Calculated properties

r²SCAN gives Cu₂PbO₃ [Cmmm] an average volume per atom of 14 Å^3/atom. PET-MAD-S 1.6 (machine-learned potential) predicts that In₄ScYN₆ [C2/m] has a transverse acoustic velocity vT in polycrystalline form of 3.700 km s⁻¹ and a Debye temperature from elastic wave velocities of 524.6 K. HISS gives Hf₅C₄N(100) surface [C2/m] (14.1 Å thick layer) (remark: doubtful: it includes the strain energy of another functional's geometry) a specific surface energy of 4.6 J/m². Experiment gives MgBaSi (P4/nmm) a volume of 27.88 Å³/atom (diffraction). mBEEF predicts that MgBaSi [Pnma] has an average volume per atom of 28 Å^3/atom. r2SCAN+D3(BJ) gives CuAgSc₄(110) surface [P4/mmm] (4.6 Å thick layer) a work function Φ of 3.3 eV. WC predicts that Nb₃Hf₄C₇ [C2/m] has a D(E) averaged from about 0.4 eV below to about 0.4 eV above EF of 0.282 states/eV per atom. rev-vdW-DF2 predicts that Ga₃Zn₆Sr₂(101̄0) surface [P6̄2m] (20.0 Å thick layer) (remark: doubtful: it includes the strain energy of another functional's geometry) has a specific surface energy of 0.8 J/m². LDA gives Al₅PtIr₄(110) surface [P4/mmm] (4.1 Å thick layer) a D(E) averaged from about 0.2 eV below to about 0.2 eV above EF of 0.603 states/eV per atom. r²SCAN predicts that a neutral W vacancy (V_W) (next to 6 Se) in W₃Se₂Te₄ [P6̄m2] (36 atoms/cell) (remark: doubtful: the moment doesn't fit the electron count, so bands are partly filled on this k-mesh) has a M_tot per cell of 1.301 Bohr magnetons and a largest on-site spin moment of 0.272 Bohr magnetons. r²SCAN predicts that Ge substituting for P (Ge_P) in CuAgPS₄ [I4̄] (substitution level 1/5) has an energy of substitution of 0.7 eV. r2SCAN-L gives the (11-20) surface of BaSrF2 [R-3m] (8.8 Å film) a work function Φ of 2.2 eV. HSE gives Hf substituting for vanadium (Hf_V) (next to 4 Ti and 4 V) in IrV₂Ti [F4̄3m] (substitution level 1/16) a D(E) averaged from about 0.4 eV below to about 0.4 eV above EF of 0.650 states/eV per atom. GGA-PBEsol gives NbLaNaKO₅(100) surface [P4/nmm] (11.5 Å thick layer) an ionization energy of 4.2 eV. HSE predicts that the (010) surface of CoPt5 [Cmmm] (11.6 Å film) has a computed energy band gap of 0.0 eV. GGA-PBEsol predicts that Tl₃AlAu₄Ti₄ [P4̄3m] has a longitudinal wave speed cL in a polycrystal of 3.935 km s⁻¹, a transverse acoustic velocity vT in polycrystalline form of 1.915 km s⁻¹ and a Debye temperature from elastic wave velocities of 234.8 K. r²SCAN gives P substituting for C (P_C) (site 2 of 4) in NbTa₃Ti₄C₈ [C2/m] (12.5% P substitution) an a of 20.85 Å, a unit-cell parameter b of 3.157 Å, a c of 5.502 Å, a ⟨dNN⟩ (dopant site, 6-fold coordination) of 2.408 Å and a per-atom volume change ΔV/V0 of 5.758 %. When ZnO (P63mc) is measured, the electron affinity is 4.38 eV ((11-20) face). HSE predicts that the (11-20) surface of ZnO [R3m] (6.4 Å film) has an electron affinity of 3.9 eV. r²SCAN gives Mg2ZnNiF8 [P-1] a net spin moment of 0.2 μB/atom. LDA gives Sc₃BC₃(110) surface [P4/mmm] (9.3 Å thick layer) (remark: doubtful: it includes the strain energy of another functional's geometry) a specific surface energy of 1.5 J/m². HSE06@PBE gives SnGeSeTe [R3m] a computed max. energy gap near EF of 0.666 eV and a computed energy of the lowest unoccupied state relative to the highest occupied state of 0.666 eV. GGA-PBEsol gives V8Co [I4/mmm] a D(E) averaged from about 0.2 eV below to about 0.2 eV above EF of 1.118 states/eV per atom, an arithmetic mean of the Voigt and Reuss shear moduli of 55.05 GPa, a Young's modulus E in the Hill approximation of 151.8 GPa, a second-order elastic constant C11 of 331.9 GPa, a second-order elastic constant C12 of 144.6 GPa and a second-order elastic constant C13 of 156.5 GPa. HSE06+D3 gives Ti2SeS5 [Pm] a computed energy band gap of 1.1 eV. AM05 predicts that LiCsTeCl₆ [P312] has a formation energy per atom of -1.2 eV per atom. HSE predicts that MoTa₃Si₂(110) surface [Fmm2] (4.3 Å thick layer) has a D(E) averaged from about 0.2 eV below to about 0.2 eV above EF of 0.475 states/eV per atom. GGA-PBEsol gives Pb₃Sn₅S₂Se₂Te₄ [I4mm] (remark: doubtful: the cell and its end members may not have kept one structure) a ΔH_mix relative to Pb₄SSeTe₂ (P4mm) and Sn₄SSeTe₂ (P4mm) of -3.883 meV per atom. GGA-PBEsol gives Au6ZnCu [P4/mmm] an average volume per atom of 16 Å^3/atom. HSE gives ordered PbS₀.₄Se₀.₆(100) surface [Immm] (8.5 Å thick layer) a computed energy band gap of 1.7 eV. r2SCAN+SOC predicts that a neutral Al-on-C antisite in AlNbCN [P3m1] (36-atom cell) has a D(E) averaged from about 0.4 eV below to about 0.4 eV above EF of 0.369 states/eV per atom. HISS predicts that Bi substituting for Sb (Bi_Sb) (5-fold site) in AgPd₄La₂Sb₃ [C222] (substitution level 1/9) has a D(E) averaged from about 0.4 eV below to about 0.4 eV above EF of 0.270 states/eV per atom. HSE gives ZnAg₂La₃(110) surface [P4/mmm] (5.3 Å thick layer) a work function Φ of 2.7 eV. GGA-PBEsol gives a neutral Mg vacancy (V_Mg) in ZnMgSSe [P6₃mc] (32 atoms/cell) (remark: doubtful: the moment doesn't fit the electron count, so bands are partly filled on this k-mesh) a M_tot per cell of 0.535 Bohr magnetons and a largest on-site spin moment of 0.080 Bohr magnetons. DD-r2SCANH predicts that Sc substituting for Mg in chalcopyrite MgSiP2 [I-42d] (1 in 16) (remark: doubtful) has a M_tot per cell of 1 Bohr magnetons.